Simulation summary

* YOI (R-3m), +2.4% biaxial strain in the (0001) plane: rev-vdW-DF2 volume 24.2 Å3/atom
* tetragonal V4W5 (I4/mmm): PET-OMat-S (machine-learned potential) volume 14.9 Å3/atom
* triclinic C4H20B4Cl2N2O6 (P-1), uniaxial strain ε = +1.6% along [010]: PET-OMat-S+D3(BJ) (machine-learned potential) volume 9.6 Å3/atom
* trigonal Cu7Ag2 (P-31m): r²SCAN volume 12.8 Å3/atom
* orthorhombic PtAg3Cu4 (Pmm2), biaxial ε∥ = +1.5%, (100) plane: EAM (force field) volume 14.4 Å3/atom
* Kr (Fm-3m): HSE06+D3 volume 55.9 Å3/atom
* PbGe11 (C222): PBEsol volume 24.2 Å3/atom
* monoclinic C5H5ClIN (P2_1/m): r2SCAN+D3(BJ)-ATM+SOC volume 14.1 Å3/atom; vs observed: volume = 14.63 Å³/atom (295 K, diffraction)
* Li2CdSn (F-43m): MS0 volume 18.7 Å3/atom
* monoclinic CdPbHg4Zn2Te8 (Cm): PET-OMat-S (machine-learned potential) volume 35.4 Å3/atom
* triclinic ordered InAl0.5Ga0.5Se3 (P1), uniaxial strain ε = +2.25% along [001]: HSE06 volume 28.1 Å3/atom
* monoclinic In2Se3S2 (Cm): rev-vdW-DF2 volume 25.7 Å3/atom
* monoclinic CuCo2CrO4 (C2/m), biaxial ε∥ = +0.8%, (001) plane: PET-OMat-S (machine-learned potential) volume 10.6 Å3/atom
* orthorhombic ordered CuIn0.5Ga0.5Te2 (Fmm2): PBEsol volume 28.1 Å3/atom
* tetragonal Pu3Pb (P4mm): PET-OMat-S (machine-learned potential) volume 25.9 Å3/atom; vs observed: Pu3Pb (Pm-3m): volume = 26.57 Å³/atom (diffraction)
* 4H-ZnS (P6_3mc), uniaxial strain ε = -1% along [0001]: SevenNet-l3i5 (machine-learned potential) volume 20.2 Å3/atom; vs observed: unstrained ZnS (4-layer polytype, P63mc): volume = 19.81 Å³/atom (diffraction)
* hexagonal ScTa5 (P-62m), P = 1 GPa: optPBE-vdW volume 19.2 Å3/atom
* Mn2AlB2 MAB phase (Cmmm), uniaxial strain ε = -2% along [001]: CHGNet 0.3.0 (machine-learned potential) volume 9.2 Å3/atom; vs observed: unstrained Mn2AlB2 (Cmmm): volume = 9.35 Å³/atom (diffraction)
* Hf2CBi (P63/mmc): HSE06 volume 18.1 Å3/atom
* trigonal SnMo3S7Te (P3m1): rev-vdW-DF2 volume 19.7 Å3/atom
* B2 CuTi (Pm-3m): r²SCAN volume 14.4 Å3/atom; vs observed: CuTi (P4/mmm): volume = 14.08 Å³/atom (diffraction)
* hexagonal MoNi7 (P-6m2), biaxial ε∥ = +0.5%, (0001) plane: EAM (force field) volume 11.6 Å3/atom
* triclinic MgGa2SSe3 (P1), uniaxial strain ε = +1% along [001]: PET-OMAD-S (machine-learned potential) volume 24.2 Å3/atom
* orthorhombic Lu2S3 (Pnma), uniaxial strain ε = +1% along [001]: PET-OMat-S (machine-learned potential) volume 20.4 Å3/atom